Q: What does PBE give for trigonal CoPtNi₄Cu₂ [#156] (at 2.5 gigapascals)?
A: The density of states N(E) averaged over approximately E_F ± 0.4 eV is 1.174 states/eV per atom, the spin polarization near the Fermi level is -63.35 % and the largest local spin magnetic moment μ_spin is 1.715 Bohr magnetons.

Q: What does MACE-MPA-0 (machine-learned potential) give for rhombohedral ordered HTa₀.₅Nb₀.₅O₃ [#148] (remark: without LO-TO splitting)?
A: The highest Γ-point phonon frequency is 1250 cm^-1.

Q: What does LDA give for ZrTiSe4 [P2/m] (+1% biaxial strain in the (100) plane, other dimensions held)?
A: The E(ε) − E(0) is 1.986 meV per atom and the average in-plane stress (σ_xx + σ_yy)/2 (tensile > 0) is 1.432 GPa.

Measurements on In2O3 (R-3c) find a volume of 12.61 Å³/atom (diffraction).
Q: What does PBE give for orthorhombic In₂O₃ [#62]?
A: The average volume per atom is 12.8 Å³ per atom.